Computed values

RuCo2NiSi8 (space group R3m) | r2SCAN | V/N 13.2 Å³/atom
Ge3SiO8 (space group P2/m) | PBE | V/N 9.4 Å³/atom
Mo3Sb7 (space group Im-3m), at 1 GPa | r2SCAN | V/N 22.1 Å³/atom
Nd2NiO4 (space group I4/mmm) | SevenNet-0 (machine-learned potential) | V/N 13.8 Å³/atom; vs experimental value: volume = 12.96 Å³/atom (diffraction)